How well do first-principles methods describe LaSbTe (P4/nmm)?

Lattice constant c: measured: 9.566 Å (single crystal, 273 K, single-crystal X-ray diffraction) | calculated: DFT-PBEsol 9.477 Å; DFT-PBE 9.643 Å; DFT-r2SCAN 9.742 Å
Lattice constant a: measured: 4.399 Å (single crystal, 273 K, single-crystal X-ray diffraction); 4.44 Å | calculated: DFT-PBEsol 4.362 Å; DFT-r2SCAN 4.413 Å; DFT-PBE 4.423 Å